DFT-PBEsol predicts that calcium metavanadate in P3̄1m, no. 162 has an average volume per atom of 11.6 Å^3/atom. r2SCAN+D3(BJ) gives GaAlN₂ in P6₃mc, no. 186 a lattice constant a of 3.084 Å, a lattice parameter c of 10.10 Å, a calculated density of 4.981 g/cc and a ⟨d_NN⟩ of 1.893 Å. HSE06+D3(BJ) predicts that urea phase IV (CH₄N₂O) (pressurized to 0.5 GPa) has a calculated E_g of 7.03 eV. DFT-r2SCAN predicts that Cs3O4F in I4/mmm (at 4 GPa) has an average volume per atom of 21.2 Å^3/atom. PET-MAD-S 1.6 (machine-learned potential) predicts that BeMg₇S₆Se₂ in P3m1, no. 156 has a lowest zone-center optical phonon frequency (negative if imaginary) of 29.63 cm-1. PET-OMat-S (machine-learned potential) gives Sc3NiZn2 in P-3m1 a formation energy from the elements of -0.41 eV atom⁻¹. DFT (LDA) predicts that LiN3 in R-3m (+1.12% shear strain between [0001] and [1-100]) has a calculated E_g^dir of 4.016 eV. MACE-MPA-0 (machine-learned potential) gives ZrAu₄ in I4/m, no. 87 ((001) in-plane biaxial strain of +2%, no out-of-plane cell relaxation) a strain energy E_s of 12.86 meV/atom and a mean biaxial stress (tension positive) of 5.213 GPa. mBEEF gives GeSb₂Se₂Te₂ in R3̄m, no. 166 an average volume per atom of 26.0 Å^3/atom. DFT-PBEsol gives KIn2GaI4 in P2/m a calculated density of 4.518 g/cc, a ⟨d_NN⟩ of 3.345 Å, a lattice constant a of 8.306 Å, a unit-cell edge length b of 4.775 Å, a lattice parameter c of 8.307 Å and a lattice angle β of the conventional cell of 109.3 deg. EAM (force field) gives D019 MoCo₃ an average volume per atom of 12.2 Å^3/atom. Experimentally, it has a volume of 11.69 Å³/atom (diffraction). DFT-r2SCAN predicts that aluminum antimonide in Pa3̄, no. 205 has a Hill-averaged shear modulus G_H of 37.13 GPa, an E_Hill of 90.79 GPa, an elastic stiffness constant C11 of 101.6 GPa, an elastic stiffness constant C12 of 30.98 GPa and an elastic stiffness constant C44 of 38.40 GPa. As measured, AlSb (F-43m) has a shear modulus of 32.5 GPa (isotropic average) and a Young's modulus of 83 GPa (polycrystal, 298 K). DFT-PBEsol gives Fe₄Pt₃Co in C2/m, no. 12 a calculated density of 14.07 g/cc, a ⟨d_NN⟩ of 2.556 Å, a lattice constant a of 8.229 Å, a unit-cell edge length b of 3.765 Å, a lattice parameter c of 7.405 Å and a lattice angle β of the conventional cell of 116.8 deg. SCAN gives Ta3Cd2 in I4/mmm an electronic DOS in a window of about ±0.2 eV centered on the Fermi energy of 0.455 states/eV per atom. optPBE-vdW gives Ba₂CaNbS₆ in C2/m, no. 12 (pressurized to 4 GPa) an electronic DOS in a window of about ±0.2 eV centered on the Fermi energy of 0.571 states/eV per atom. DFT-r2SCAN predicts that InAl2GaSb3As in Pm (+2% biaxial strain in the (001) plane, other dimensions held) has a strain energy E_s of 8.963 meV/atom and a mean biaxial stress (tension positive) of 2.385 GPa.